DFT results

Task: estimate the DFT-LDA result for tetragonal intermetallic Ti$_4$ZrFe$_5$ (No. 123).
Answer: enthalpy of formation -0.47 eV/atom

Q: What does MACE-MPA-0 (machine-learned potential) give for rhombohedral W$_4$C$_3$ (tungsten carbide) (No. 166) (on the lattice of V4C3)?
A: The G$_{VRH}$ is 266.3 GPa, the Young's modulus E in the Hill approximation is 712.4 GPa, the single-crystal elastic constant C11 is 1061 GPa, the single-crystal elastic constant C12 is 484.7 GPa, the single-crystal elastic constant C13 is 610.2 GPa and the single-crystal elastic constant C33 is 1048 GPa.

Task: estimate the DFT (PBEsol) result for 36H-SiC (P3m1) (-1.5% biaxial strain in the (0001) plane).
Answer: V/N 10.1 Å³/atom
Measurements on unstrained SiC (P3m1) find a volume of 10.33 Å³/atom (diffraction).

Task: estimate the r2SCAN+SOC result for tetragonal V$_2$NbGe$_2$ (vanadium niobium germanide) (No. 127).
Answer: enthalpy of formation -0.31 eV/atom

Task: estimate the rigid-ion Morse (force field) result for tetragonal Sn$_3$SiO$_8$ (No. 121).
Answer: lowest Γ-point phonon frequency excluding acoustic modes (imaginary reported as negative) -61.78 cm^-1

Q: What does optPBE-vdW give for ScZrBi (I4/mmm)?
A: The enthalpy of formation is -0.48 eV/atom.

Q: What does DFT-LDA give for CrMnNi6 (P4/mmm) (remark: doubtful: it includes the strain energy of another functional's geometry)?
A: The enthalpy of formation is -0.02 eV/atom.

Q: What does rSCAN give for tetragonal Y$_2$O$_2$Te (yttrium oxytelluride) (No. 139)?
A: The calculated direct band gap is 2.733 eV.